{"formula": "MoRu2Al", "sg": "No. 225", "xc": "PBE", "density of states N(E) averaged over approximately EF ± 0.2 eV [states/eV per atom]": 0.966, "Fermi velocity averaged over the Fermi surface [10⁵ m/s]": 2.391}
{"formula": "Cu3Ag3Sn2", "sg": "Pm", "xc": "PET-OMat-S (machine-learned potential)", "cell volume per atom [Å³/atom]": 18.4}
{"formula": "Mg2Zn3O5", "sg": "No. 166", "case": "+2% [11-20] uniaxial strain", "xc": "r2SCAN", "calculated energy band gap [eV]": 2.18, "observed": "Zn0.6Mg0.4O (alloy, wurtzite, P63mc): optical gap 4.35 eV (film, 298 K, approximate, excitonic absorption edge, barrier layers, optical transmittance)"}
{"formula": "Co3Pd", "sg": "No. 166", "xc": "LDA (VWN)", "net magnetic moment μ [μ_B/atom]": 1.32}
{"formula": "Ga3P2Bi", "sg": "No. 119", "xc": "r2SCAN", "E_form [eV atom⁻¹]": -0.25}
{"formula": "BN", "sg": "No. 187", "case": "ε_biax = +3% in the (0001) plane", "xc": "LDA (VWN)", "remark": "doubtful", "direction-averaged hole mass mh (harmonic mean) [m_e]": 0.923}
{"formula": "W6GaAl", "sg": "No. 200", "xc": "PBEsol", "cell volume per atom [Å³/atom]": 15.2}
{"formula": "Li4SrS2Br2", "sg": "No. 123", "xc": "PBE", "elastic stiffness coefficient c13 [GPa]": 15.47, "elastic stiffness coefficient c33 [GPa]": 42.68, "elastic stiffness coefficient c44 [GPa]": 8.72}
{"formula": "SnGe2O6", "sg": "No. 5", "case": "under biaxial strain of +2% in the (010) plane, other dimensions fixed", "xc": "PBEsol", "⟨dNN⟩ [Å]": 1.790, "distance from O to its farthest first-shell neighbor [Å]": 1.953}
{"formula": "CoNiCu2", "sg": "No. 99", "xc": "EAM (force field)", "B0 [GPa]": 137}
{"formula": "Cs2Te", "sg": "No. 225", "xc": "GW (G₀W₀@LDA)", "calculated minimum direct band gap [eV]": 3.414, "observed": "Cs2Te (Pnma): band gap 3.2 eV (p-type)"}
{"formula": "Ca2BiTaO6", "sg": "No. 14", "xc": "r2SCAN+rVV10", "remark": "doubtful: the gap is so narrow that the bands may be crossed or inverted", "calculated energy band gap [eV]": 0.14}
{"formula": "CdZnSSe", "sg": "No. 25", "case": "+1.6% uniaxial deformation along [001], cell otherwise fixed", "xc": "Stillinger-Weber (force field)", "lowest q = 0 optical phonon frequency ν_opt (minus sign if imaginary) [1/cm]": 125.3}
{"formula": "ScGaAl2N4", "sg": "No. 8", "case": "ε_biax = +0.8% in the (010) plane", "xc": "PBE", "distance from Ga to its farthest first-shell neighbor [Å]": 2.049, "perpendicular strain ε⊥ along the (010) normal [%]": -0.533}
{"formula": "Mo2S3Se", "sg": "No. 156", "case": "+1% [11-20] uniaxial strain", "xc": "PBE+D3(BJ)", "remark": "doubtful", "average high-frequency dielectric constant": 13.33, "direction-averaged n(0)": 3.651}
{"formula": "Ba3ZrTi2O9", "sg": "No. 123", "xc": "PBEsol", "E_form [eV atom⁻¹]": -3.30}
{"formula": "BaSrHf2O6", "sg": "No. 38", "case": "ε_biax = +1% in the (001) plane", "xc": "LDA", "E_strained − E_unstrained [meV atom⁻¹]": 2.838, "direction-averaged in-plane stress σip (positive for tension) [GPa]": 3.498}
{"formula": "GeSi2", "sg": "No. 44", "xc": "PBEsol", "lowest q = 0 optical phonon frequency ν_opt (minus sign if imaginary) [1/cm]": 97.24}
{"formula": "NaSnP", "sg": "P4/nmm", "xc": "r2SCAN", "calculated energy band gap [eV]": 0.00, "observed": "NaSnP (P63mc): band gap 0.95 eV (powder, diffuse reflectance)"}
{"formula": "Nb3Ti2Si3", "sg": "P63/mcm", "xc": "r2SCAN", "calculated density [g/cm^3]": 6.104, "⟨dNN⟩ [Å]": 2.599, "a-axis lattice constant [Å]": 7.510, "c [Å]": 5.109, "average Nb-site bond length (15 nearest neighbors) [Å]": 3.010}
{"formula": "Pd5AuSn2", "sg": "No. 38", "xc": "PBEsol", "E_form [eV atom⁻¹]": -0.45}
{"formula": "AgCd2CCl", "sg": "No. 25", "case": "Pmm2 ordered phase", "xc": "PET-OMAD-S (machine-learned potential)", "cell volume per atom [Å³/atom]": 17.7}
{"formula": "Cu3Fe3SSe5", "sg": "No. 156", "case": "ε_biax = +1% in the (0001) plane", "xc": "rev-vdW-DF2", "cell volume per atom [Å³/atom]": 19.4}
{"formula": "TiCrRu2N4", "sg": "No. 156", "case": "at 2.5 GPa", "xc": "PET-OMat-S (machine-learned potential)", "cell volume per atom [Å³/atom]": 9.8}